Simulation summary

Compound, Space group, Method, Cell volume per atom [A^3/atom], expt.
Ti₃PtN (titanium platinum nitride), "Pm3̄m, No. 221", r2SCAN meta-GGA, 13.6, -
La₃Ta₂N₆ (lanthanum tantalum nitride), "I4/mmm, No. 139", r2SCAN meta-GGA, 15.2, "volume 15.38 Å³/atom (293 K, diffraction)"